tetragonal Pd₉CoFe₂ in P4/mmm, tetragonal
functional: BEEF-vdW
volume: 15 Å³ per atom

tetragonal AgNb₈ in I4/mmm, tetragonal
functional: GGA-PBEsol
density of states within about 0.2 eV of the Fermi level: 0.955 states/eV per atom
shear modulus (Hill average): 43.97 GPa
Young's modulus (Hill average): 121.9 GPa
elastic constant C11: 230.9 GPa
elastic constant C12: 168.9 GPa
elastic constant C13: 138.1 GPa

monoclinic GaHg₂CuSe₃S in Cm, monoclinic, Cm order with 50% unlike pairs
functional: GGA-PBEsol
energy relative to the Cm order with 67% unlike pairs: -6.286 meV/atom

W2TiMoSe8 in Pmm2
functional: HSE
remark: doubtful: it includes the strain energy of another functional's geometry
energy of formation: -0.7 eV per atom

tetragonal BiIn₄Au₂ in I4mm, tetragonal
functional: GGA-PBEsol
volume: 23 Å³ per atom

monoclinic PtNi₂IrSc₂ in C2/c, monoclinic
functional: r²SCAN
volume: 15 Å³ per atom

tetragonal Al₄PdSc₅ in P4/mmm, tetragonal, on the lattice of Sc5PdGa4
functional: GGA-PBEsol
elastic constant C44: 81.82 GPa
Poisson's ratio (Hill average): 0.304

monoclinic ordered NaLiMg₀.₅Zn₀.₅Te₂ in Cm, monoclinic, +3.6% uniaxial strain along [010], other dimensions held
functional: HSE
computed smallest direct gap: 1.876 eV
hole mass (harmonic mean over directions): 0.553 m_e
energy relative to the unstrained cell: 5.548 meV/atom
uniaxial stress, positive in tension: 1.748 GPa

La3Sn4Ge2 in C2/m
functional: GGA-PBEsol
volume: 27 Å³ per atom

orthorhombic In₂BiLaO₆ in Pmn2₁, orthorhombic, +0.5% biaxial strain in the (010) plane
functional: GGA-PBEsol
computed smallest direct gap: 2.783 eV

cubic BaSnO3 in Pm-3m, at 2 GPa
functional: PET-OMAD-S (machine-learned potential)
shear modulus (Hill average): 98.67 GPa
Young's modulus (Hill average): 245.0 GPa
elastic constant C11: 295.5 GPa
elastic constant C12: 89.35 GPa
elastic constant C44: 95.83 GPa
Poisson's ratio (Hill average): 0.242
measured: BaSnO3 (Pm-3m) at ambient pressure: shear modulus 99.9 GPa (polycrystal, 95% dense, ultrasonic pulse-echo), Young's modulus 244 GPa (powder, ultrasonic pulse-echo); BaSnO3 (cubic, Pm-3m) at ambient pressure: Poisson's ratio 0.22 (ceramic)

Nb3PdO8 in Cm
functional: HSE
density of states within about 0.4 eV of the Fermi level: 0.204 states/eV per atom

tetragonal GaCa₂BaO₄F in I4/mcm, tetragonal, -3% biaxial strain in the (001) plane
functional: GGA-PBEsol
computed band gap: 4.5 eV

monoclinic ferrous pyrophosphate in P2₁/c, monoclinic
functional: PBEsol+DMFT
largest lasting moment of a d shell in the paramagnet: 3.868 μB
largest instantaneous moment of a d shell: 3.885 μB

C8H6S2 in P21/c, -1.5% uniaxial strain along [001]
functional: DFT-LDA
computed smallest direct gap: 2.761 eV

Se in R-3m
functional: HSEsol
computed band gap: 0.0 eV
measured: Se (grey (trigonal), P3121): band gap 1.8 eV